- InPd4 in P-6m2: GGA-PBE V/N 16.8 Å³/atom
- BaGaGeH in P3m1, +4.5% biaxial strain in the (11-20) plane: PBE+D3 V/N 23.3 Å³/atom
- GeO3Zr in Pm-3m: r²SCAN V/N 13.9 Å³/atom
- tungstic oxide in P-42_1m: GGA-PBEsol V/N 13.7 Å³/atom; vs measured: WO3 (P21/c): volume 13.24 Å³/atom (diffraction)
- InGa2AlO6 in R3, -1% uniaxial strain along [0001]: GGA-PBE V/N 10.3 Å³/atom
- CrGe3O9Rb2 in R3: PBE+U V/N 16.6 Å³/atom
- α-cesium tin triiodide in Pm-3m, -1.6% uniaxial strain along [001]: PW91 V/N 49.3 Å³/atom; vs measured: unstrained CsSnI3 (Pnma): volume 43.59 Å³/atom (300 K, diffraction)
- Hf2O8TiZr in P-42m, -1.5% biaxial strain in the (001) plane: SevenNet-l3i5 (machine-learned potential) V/N 10.8 Å³/atom
- P2Y in P6/mmm: GGA-PBEsol V/N 18.1 Å³/atom
- AlGa2InN6Y2 in P1, P1 order with 57% unlike pairs: GGA-PBE V/N 14.1 Å³/atom
- InB2N3 in Fmm2: DFT-LDA V/N 10.5 Å³/atom
- ScLuIn2O6 in P-3m1, at 5 GPa: GGA-PBEsol V/N 12.8 Å³/atom